Calculated properties

## intermetallic CuGaAl in F-43m, No. 216
SevenNet-l3i5 (machine-learned potential) results
volume: 16.3 Å³/atom

## zirconium aluminum carbide Zr4Al3C6 in P63/mmc, No. 194
DFT (r2SCAN) results
lattice constant a: 3.348 Å
lattice constant c: 33.04 Å
density: 5.363 g/cm³
mean distance to the nearest neighbour: 2.169 Å

## intermetallic Fe2Ga3Al3 in P2/m, No. 10, biaxial ε∥ = +0.5%, (001) plane
DFT-PBE results
volume: 16.1 Å³/atom

## cubic perovskite SrTiO3, -3% [111] uniaxial strain
hybrid DFT (HSE06) results
calculated band gap: 3.21 eV
experiment: unstrained SrTiO3 (cubic perovskite, Pm-3m): band gap 3.2 eV

## gallium aluminum arsenide Ga2AlAs3 in P3m1, No. 156, biaxial ε∥ = -1.2%, (0001) plane
GFN1-xTB (tight binding) results
volume: 22.8 Å³/atom

## zinc tin oxide ZnSnO3 in C2/m, No. 12
rigid-ion Morse (force field) results
bulk modulus: 150 GPa

## intermetallic Hf3Zr in Pmm2, No. 25, biaxial ε∥ = +1.2%, (010) plane
DFT (r2SCAN) results
density of states within about 0.2 eV of the Fermi level: 0.676 states/eV per atom
mean Fermi velocity: 4.052 10⁵ m/s

## zirconium nitride ZrN in P63/mmc, No. 194, -0.5% [0001] uniaxial strain
DFT (r2SCAN) results
remark: without LO-TO splitting
top optical phonon: 630 cm-1

## As2 Ge1 Pb1 in R3m, No. 160, at the lattice parameters of PbSiAs2
DFT-PBE results
density of states within about 0.2 eV of the Fermi level: 0.445 states/eV per atom
mean Fermi velocity: 6.985 10⁵ m/s

## intermetallic AuZn2Ga2 in Ccc2, No. 37, biaxial ε∥ = -1%, (010) plane
PBE+D3 results
calculated band gap: 0.00 eV

## Pb2ZrTiO6 in P4mm
DFT-PBE results
volume: 14.3 Å³/atom

## Ga1 In4 P3 Sb2 in R3m, No. 160
vdW-DF2 results
energy of formation: -0.12 eV/atom

## In2Al2AsSb3 in Imm2
rSCAN results
remark: doubtful: it includes the strain energy of another functional's geometry
energy of formation: -0.02 eV/atom

## Cd4 S1 Se2 Te1 in Pm, No. 6
DFT-PBEsol results
elastic Debye temperature: 177.7 K

## Ti3VO8 in Cm, -2% biaxial strain in the (001) plane
DFT (r2SCAN) results
lattice constant a: 11.96 Å
lattice constant b: 3.666 Å
lattice constant c: 6.617 Å
density: 3.852 g/cm³
mean distance to the nearest neighbour: 1.824 Å
shortest distance from V to its first shell of neighbours: 1.668 Å

## Sb2 Sn1 Te4 in I-4m2, No. 119
PW91 results
volume: 34.4 Å³/atom
experiment: Sb2 Sn1 Te4 (R-3m): volume 31.94 Å³/atom (diffraction)

## Bi2OSCl2 in P-4m2
PBE+D3(BJ) results
density: 6.861 g/cm³
mean distance to the nearest neighbour: 2.775 Å
lattice constant a: 4.208 Å
lattice constant c: 7.341 Å
mean distance from the Cl site to its 13 nearest neighbours: 3.385 Å

## As1 Si1 W1 in P4/nmm, No. 129
DFT-PBEsol results
energy of formation: -0.14 eV/atom

## Al3As2Sb in P3m1, -1% biaxial strain in the (0001) plane
PBE0@PBE results
calculated smallest direct gap: 1.805 eV

## titanium zirconium carbide TiZrC2 in P4/mmm, No. 123, at the lattice parameters of TiTaC2
DFT (r2SCAN) results
elastic constant C33: 713.1 GPa
elastic constant C44: 189.4 GPa
Poisson's ratio (Hill average): 0.236
longitudinal speed of sound in a polycrystal: 9.943 km/s
transverse speed of sound in a polycrystal: 5.842 km/s
elastic Debye temperature: 876.2 K

## iron nickel boride FeNiB2 in Pmn21, No. 31, biaxial ε∥ = +2.4%, (001) plane
DFT-PBE results
remark: doubtful
longest distance from Fe to its first shell of neighbours: 2.143 Å

## tungsten molybdenum telluride WMo3Te8 in Pm, No. 6, under biaxial strain of +3% in the (001) plane, other dimensions fixed
PBE+D3(BJ) results
density of states within about 0.4 eV of the Fermi level: 0.386 states/eV per atom
energy relative to the unstrained cell: 23.49 meV/atom
mean in-plane stress, positive in tension: 5.018 GPa

## ScGe in Cmcm
DFT-PBE results
volume: 19.3 Å³/atom

## La3FeAl2O9 in P4/mmm, +2.4% biaxial strain in the (001) plane, other dimensions held
DFT-PBEsol results
remark: doubtful
largest spin moment on one atom: 2.122 μB